Simulation summary

| crystal | space group | case | functional | remark | result | measured |
|---|---|---|---|---|---|---|
| Mn2CoIn | F-43m | +1.2% biaxial strain in the (001) plane | PET-OMat-S (machine-learned potential) | - | E_strained − E_unstrained 0.354 meV/atom; avg. in-plane stress (+ = tension) 0.485 GPa | - |
| Lu2NbVO8 | C2 | at 3 GPa | DFT-PBEsol | - | first-shell Lu bond distance (max.) 2.390 angstrom; volumetric strain -1.959 % | - |
| Sr2Cu3O5 | Cmmm | +1.6% uniaxial strain along [100] | DFT-PBEsol | - | mean atomic volume 13.0 Å^3/atom | - |
| C2N2S3 | Pnma | at 8 GPa | evGW0@r2SCAN | - | calculated minimum direct energy gap 4.244 eV | - |
| Ag3Cd2AsO6 | C2/m | - | DFT-r2SCAN | - | lattice parameter a 5.596 angstrom; unit cell dimension b 9.755 angstrom; cell parameter along the c axis 6.512 angstrom; ρ 7.074 g/cm3; average nearest-neighbor distance 1.987 angstrom; lattice parameter β (conventional cell) 108.2 deg | - |
| FeCoPtNi | P2/m | - | DFT (LDA) | - | density of states within about 0.2 eV of the Fermi energy 0.983 states/eV per atom; average Fermi velocity 3.082 10⁵ m/s; spin polarisation of the electronic states near the Fermi level -49.04 %; max. atomic spin moment ms 2.773 μ_B | - |
| C4H10Se | P21 | - | PET-OMAD-S+D3(BJ) (machine-learned potential) | without LO-TO splitting | highest Γ-point phonon frequency 3023 cm^-1 | - |
| rutile-type PdF2 | - | started as Pnnm | DFT-PBEsol | - | density of states within about 0.2 eV of the Fermi energy 0.787 states/eV per atom; energy relative to the rutile phase 0.010 meV/atom | - |
| LaAgIn5 | P4/mmm | - | r2SCAN+SOC | - | density of states within about 0.2 eV of the Fermi energy 0.410 states/eV per atom | - |
| Ir3PtAl4 | P2/m | - | RPA@r2SCAN | - | enthalpy of formation -0.85 eV per atom | - |
| HfTe3 | Cmcm | - | DFT (LDA) | - | density of states within about 0.2 eV of the Fermi energy 0.297 states/eV per atom | - |
| Zr4PbCdC2 | P-6m2 | - | PET-MAD-S 1.6 (machine-learned potential) | - | C44 35.09 GPa; Poisson's ratio (Voigt–Reuss–Hill average) 0.271; aggregate compressional wave velocity VP 4.638 km/s; polycrystalline shear wave velocity 2.598 km/s; Debye temperature from elastic wave velocities 325.3 K | - |
| C15 NbCo2 | Fd-3m | - | DFT (LDA) | - | density of states within about 0.2 eV of the Fermi energy 1.532 states/eV per atom | - |
| Zn6SnSSe6 | R3m | - | HISS | - | calculated Eg 1.98 eV | - |
| SrHgGeSe4 | Ama2 | at 3 GPa | HLE16 | - | calculated minimum direct energy gap 1.715 eV | SrHgGeSe4 (Ama2) at ambient pressure: band gap 2.42 eV (powder) |
| HgMg2S2Te | P3m1 | - | PET-OMAD-S (machine-learned potential) | - | min. optical phonon freq. at Γ (imag. as negative) 14.34 cm^-1 | - |
| RbCsAg2Te2 | P-3m1 | - | TASK | - | calculated Eg 1.62 eV | - |
| Hg2Mg3S4Se | I-4m2 | - | DFT-PBEsol | - | enthalpy of formation -0.87 eV per atom | - |
| ZnCdSeTe | P3m1 | - | DFT (LDA) | - | calculated Eg 0.52 eV | - |
| Na2PtC6N6 | P-31m | +1.5% biaxial strain in the (0001) plane | DFT-HSE06 | - | lattice parameter a 6.792 angstrom; cell parameter along the c axis 6.630 angstrom; ρ 2.490 g/cm3; average nearest-neighbor distance 1.400 angstrom; minimum distance from C to its nearest neighbors 1.156 angstrom; first-shell C bond distance (max.) 1.156 angstrom | - |
| BaAgAlF6 | P312 | - | DFT-PBEsol | - | Debye temperature from elastic wave velocities 243.1 K | - |
| VFe5Al2 | R-3m | - | DFT-PBEsol | doubtful | ρ 7.195 g/cm3; average nearest-neighbor distance 2.425 angstrom; lattice parameter a 3.973 angstrom; cell parameter along the c axis 19.46 angstrom; Fe-site bond length averaged over the 8 nearest neighbours 2.433 angstrom | - |
| Y4CoCuS2 | Amm2 | -1.5% biaxial strain in the (001) plane | SevenNet-0 (machine-learned potential) | - | E_strained − E_unstrained 4.046 meV/atom; avg. in-plane stress (+ = tension) -2.119 GPa | - |
| HfTa2N | P4/nmm | - | AM05 | doubtful: it includes the strain energy of another functional's geometry | enthalpy of formation -0.87 eV per atom | - |